Calculated properties

formula & space group & system & measured & theory & remark & result \\
\hline
KCd2InSe4 & I-42m & - & - & r2SCAN+D3(BJ)-ATM & doubtful: it relaxed to a cell whose proportions differ from the given one's by over 8% & cell volume per atom 30 Å^3/atom \\
C4 Si3 Ti1 & P3m1, No. 156 & - & - & PBEsol+DMFT & - & highest long-lived on-site d-electron moment in the paramagnetic (PM) phase 0.045 μ_B; largest instantaneous d-shell magnetic moment 1.468 μ_B \\
Cd2 Ir1 & Fm-3m, No. 225 & - & - & MACE-MPA-0 (machine-learned potential) & - & heat of formation 0.3 eV/atom \\
As1 Au1 K1 Rb1 & Ama2, No. 40 & - & - & r2SCAN+D4 & doubtful & reciprocal of the direction-averaged inverse hole effective mass 1.792 mₑ \\
B2 NiMn & - & ε_[110] = +1.6%, uniaxial & unstrained NiMn (Pm-3m): volume 13.23 Å³/atom (diffraction) & HSEsol & - & cell volume per atom 13 Å^3/atom \\
3R graphite (carbon) & - & (0001) in-plane biaxial strain of -1.2% & unstrained C (phase not stated): band gap 5.5 eV (293 K, insulating carbon) & GFN1-xTB (tight binding) & - & computed bandgap 0.0 eV \\
Cu3 Mn1 & R-3m, No. 166 & - & - & r²SCAN & not the ground state & D(E) averaged from about 0.2 eV below to about 0.2 eV above EF 0.435 states/eV per atom; avg. Fermi velocity vF 5.041 10⁵ m/s; spin polarization around the Fermi energy -34.61 %; largest on-site spin moment 3.909 μ_B \\
bismuth oxyselenide (Bi2O2Se) & I4/mmm, No. 139 & (110) in-plane biaxial strain of +3% & - & B1WC & - & computed smallest valence-to-conduction band gap at the same k-point 2.036 eV; elastic strain energy 16.36 meV per atom; avg. in-plane stress (+ = tension) 4.809 GPa \\